Computed values

Crystal & Symmetry & Case & Functional & Result & measured \\
\hline
thorium germanate & I4_1/amd, tetragonal & - & r2SCAN & calculated energy band gap 4.71 eV & - \\
B4SeZr3 & P-6m2, hexagonal & spin-orbit: if heavy & r2SCAN & r2SCAN resistivity of a square wire of width 8 nm at 300 K, including any spin-orbit correction 38.7 μΩ-cm & - \\
bismuth nickel manganese oxide & C2/c, monoclinic & - & r²SCAN+U & heat of formation -1.50 eV/atom & - \\
ordered CdAs1.5P0.5 & C2, monoclinic & - & r²SCAN+rVV10 & heat of formation -0.13 eV/atom & - \\
roquesite (copper indium sulfide) & - & - & HSE06 & calculated energy band gap 1.29 eV & band gap 1.5 eV (optical absorption and thermoreflectance) \\
Co3FeNi2 & Cmmm, orthorhombic & - & r2SCAN & cell volume per atom 10.9 Å³ per atom & - \\
BNSeSn & P2_1, monoclinic & - & HSE06 & calculated energy band gap 1.87 eV & - \\
BiScSe(001) slab & P4/nmm, tetragonal & - & r²SCAN+rVV10 & surface energy 0.49 J/m² & - \\
AlMn2Ta & Fm-3m, cubic & - & r2SCAN & cell volume per atom 14.6 Å³ per atom & - \\
K2Nd3SSe2Te2 & R3m, rhombohedral & - & r²SCAN+rVV10, for the best-conducting or the mean polarisation & photon energy at which the imaginary part of the interband dielectric function reaches 1 (highest-conductivity polarization or polarization average) 1.66 eV; lowest plasmon energy (best-conducting or mean polarization) 0.99 eV & - \\
Au2Th & P6/mmm, hexagonal & - & r2SCAN & cell volume per atom 22.8 Å³ per atom & volume 22.06 Å³/atom (diffraction) \\
Hf2Si3 & Pmmn, orthorhombic & - & r²SCAN+rVV10 & net spin moment 0.00 μB per atom & - \\